At the DFT (PBE) level, In2GaAlN4 [P3m1, No. 156] shows a bulk modulus B0 of 146 GPa. According to SevenNet-l3i5 (machine-learned potential), Zr4CdSnC2 [P-6m2, No. 187] has a bulk modulus B0 of 106 GPa. Experiment gives Pa (I4/mmm) a bulk modulus of 118 GPa (Pa-I, body-centered tetragonal, 298 K, isothermal, Birch-Murnaghan fit, high-pressure X-ray diffraction). At the DFT (PBEsol) level, body-centered tetragonal Pa shows a bulk modulus B0 of 109 GPa. At the SevenNet-0 (machine-learned potential) level, In2SiF6 [Fm-3m] shows a bulk modulus B0 of 21 GPa. According to DFT (PBEsol), Mg2SnSiN4 [I-4, No. 82] has a bulk modulus B0 of 152 GPa. In experiments on Sn3N4 (γ, spinel, Fd-3m), the bulk modulus is 149 GPa (equation of state). According to PET-OMat-S (machine-learned potential), beta-Sn3N4 has a bulk modulus B0 of 110 GPa. According to PBE+D3(BJ), GeSSe [P3m1] has a bulk modulus B0 of 40 GPa. According to GFN1-xTB (tight binding), InGa3N3As [Amm2, No. 38] has a bulk modulus B0 of 82 GPa. Experiment gives Cu2O (Pn-3m) a bulk modulus of 114.4 GPa (cubic cuprite-type). According to PBE+U, Cu2O [Pn-3m] has a bulk modulus B0 of 97 GPa. Experimentally, Cu (Fm-3m) has a bulk modulus of 140 GPa (cold-drawn). According to DFT (r2SCAN), fcc Cu has a bulk modulus B0 of 163 GPa. At the SevenNet-0 (machine-learned potential) level, wurtzite SiGe [P63mc, No. 186] shows a bulk modulus B0 of 77 GPa. At the SevenNet-l3i5 (machine-learned potential) level, Cs2TaCl6 [Fm-3m] shows a bulk modulus B0 of 9 GPa.